First-principles data

With rSCAN, we obtain for Pt<sub>10</sub>SrBa [No. 191] an atomic volume of 19.1 Å³/atom. Calculations on V substituting for Mo (site 1 of 3) in WMo6C7 [P-6m2] (16.7% V) with DFT (PBE) yield a DOS within ~0.4 eV of E<sub>F</sub> of 0.325 states/eV per atom. With DFT (PBEsol), we obtain for the (110) surface of rock-salt TiN [Fm-3m] (13.4 Å film) an E<sub>surf</sub> of 2.99 J/m². With r2SCAN meta-GGA, we obtain for a (010)-oriented surface of lead(II) sulfite (PbSO<sub>3</sub>) [No. 11] (d<sub>slab</sub> = 5.3 Å) an ionization energy of 6.39 eV. With PW91, we obtain for a neutral H interstitial in bilayer iridate Ir<sub>2</sub>Sr<sub>3</sub>O<sub>7</sub> [No. 68] (supercell of 48 atoms) a DOS within ~0.4 eV of E<sub>F</sub> of 0.455 states/eV per atom. Calculations on a neutral La vacancy (site 1 of 3) in La3YO6 [P3m1] (30-atom cell) with DFT (PBE) yield a computed maximum gap around the Fermi energy of 3.822 eV and a computed HOMO-LUMO energy gap ΔE<sub>HL</sub> of 0.000 eV. With rSCAN, we obtain for Bi substituting for Te in PtTe2 [P-3m1] (1 in 18) a DOS within ~0.4 eV of E<sub>F</sub> of 0.324 states/eV per atom. Calculations on In substituting for Ti (3-fold site) in NBT (NaBiTi<sub>2</sub>O<sub>6</sub>) [No. 146] (substituted fraction x = 1/8) with r2SCAN meta-GGA yield a cell parameter a of 5.479 Å, a lattice constant c of 13.88 Å, a ⟨d<sub>NN</sub>⟩ (dopant site, 3-fold coordination) of 2.093 Å and a relative change in mean atomic volume of 2.356 %. Calculations on the (010) surface of Nb3CN2 [Immm] (8.8 Å film) with DFT-LDA yield a computed band gap of 0.00 eV. Calculations on La<sub>4</sub>N<sub>2</sub>S<sub>3</sub> [No. 58] with PET-OMAD-S (machine-learned potential) (remark: doubtful: it relaxed to a cell whose proportions differ from the given one's by over 8%) yield a heat of formation of -1.77 eV atom⁻¹. With DFT (PBEsol), we obtain for rock-salt tin(II) selenide [No. 225] a cell parameter a of 5.941 Å, a crystallographic density D<sub>x</sub> of 6.263 g/cm3, a mean NN distance of 2.970 Å and a mean interatomic distance between selenium and its 6 nearest neighbouring atoms of 2.970 Å. Measurements on SnSe (Fm-3m) find a = 6.02 Å (halite, 298 K). Measurements on SnSe (orthorhombic, Pnma) find a density of 6.179 g/cm³ (300 K). With WC, we obtain for the (11-20) surface of Li4Mg2AuGa [R3m] (6.9 Å film) (remark: doubtful: it includes the strain energy of another functional's geometry) an E<sub>surf</sub> of 0.94 J/m². With PBE0@PBE, we obtain for a 2D sheet of orthorhombic germanium(II) sulfide (1L) an ionization energy of 5.78 eV. When GeS (orthorhombic layered, Pnma) is measured, the ionisation energy is 5.74 eV (XPS). With PET-MAD-S 1.6 (machine-learned potential), we obtain for As substituting for Ge (site 3 of 5) in SiGe [No. 160] (substituted fraction x = 1/20) an energy of substitution of 0.26 eV. With DFT (PBE), we obtain for the (100) surface of Si3C2Ge [I-4m2] (6.6 Å film) an E<sub>surf</sub> of 1.18 J/m². Calculations on yttrium monophosphide (YP) [No. 225] with DFT (PBEsol) yield a DOS within ~0.2 eV of E<sub>F</sub> of 0.115 states/eV per atom. Calculations on AlSc<sub>2</sub>YN<sub>4</sub> [No. 25] with DFT (PBE) (remark: doubtful: it includes the strain energy of another functional's geometry) yield an enthalpy of mixing ΔH<sub>mix</sub> from the Pmmm end members YSc<sub>3</sub>N<sub>4</sub> and YAl<sub>3</sub>N<sub>4</sub> of 64.84 meV/atom. Calculations on Sb substituting for Se (site 1 of 4) in a sheet of Hf3TiSe8 (1 in 24) with DFT (PBEsol) yield a cell parameter a of 3.642 Å, a lattice constant b of 12.64 Å, a height difference Δz between the highest and lowest atoms of 3.500 Å, a ⟨d<sub>NN</sub>⟩ (dopant site, 3-fold coordination) of 2.884 Å and a relative change in area per atom of -0.482 %. With r2SCAN meta-GGA, we obtain for a neutral H interstitial in CaZnBiF [P4/nmm] (32-atom cell) a maximum host-atom displacement Δr<sub>max</sub> of 1.238 Å. Calculations on a neutral F interstitial in InGaAl2O6 [P1] (30-atom cell) with DFT (PBEsol) (remark: doubtful: it relaxed to a cell whose proportions differ from the given one's by over 8%) yield a net spin magnetic moment per cell of 1 μ_B and a largest single-site spin moment (m<sub>max</sub>) of 0.374 μ_B. With MACE-MPA-0 (machine-learned potential), we obtain for AgCo [No. 187] a lowest zone-centre optic mode frequency (negative when imaginary) of 82.49 cm^-1. With DFT (PBE), we obtain for a (111)-oriented surface of elemental silicon (Si) (18.8 Å thick hydrogen-passivated film) a conduction band minimum below the vacuum level of 3.91 eV. With PBE+D3, we obtain for a 2D sheet of indium(II) telluride (InTe) [No. 160] (1L) (remark: doubtful) a conduction-band effective mass of 0.15 m_0. With DFT (PBEsol), we obtain for the (001) surface of Ru2Al3 [I4/mmm] (7.1 Å film) an E<sub>surf</sub> of 1.50 J/m². With DFT (PBE), we obtain for In<sub>4</sub>SbAs<sub>3</sub> [No. 215] an atomic volume of 31.3 Å³/atom. Calculations on Zn3CdS3Se [Cm] with PET-OMAD-S (machine-learned potential) yield a heat of formation of -0.72 eV atom⁻¹. With revTPSS, we obtain for a (001)-oriented surface of pseudobrookite-type magnesium dititanate (d<sub>slab</sub> = 5.0 Å) (remark: doubtful: it includes the strain energy of another functional's geometry) an E<sub>surf</sub> of 1.34 J/m². Calculations on a neutral O interstitial in Pd<sub>5</sub>Sr [No. 191] (supercell of 36 atoms) with DFT-LDA yield a maximum host-atom displacement Δr<sub>max</sub> of 0.205 Å. Calculations on a 2D sheet of germanium(IV) sulfide (GeS<sub>2</sub>) [No. 137] (3 ML) with PBE+D3(BJ) yield a conduction band minimum below the vacuum level of 4.46 eV. Calculations on magnesium dicarbide (MgC<sub>2</sub>) [No. 139] with DFT (PBE) yield a cell parameter a of 3.645 Å, a lattice constant c of 5.632 Å, a crystallographic density D<sub>x</sub> of 2.145 g/cm3, a mean NN distance of 1.568 Å and a minimum atomic pair distance r<sub>min</sub> of 1.259 Å. When it is measured, c = 5.03 Å (CaC2 type). When MgC2 (tetragonal, P42/mnm) is measured, the density is 2.1 g/cm³. With DFT (PBEsol), we obtain for a sheet of GeTe a conduction band minimum below the vacuum level of 3.45 eV. With DFT (PBE), we obtain for a (11-20)-oriented surface of ferroelectric lithium metatantalate [No. 161] (d<sub>slab</sub> = 7.7 Å) a conduction band minimum below the vacuum level of 3.85 eV.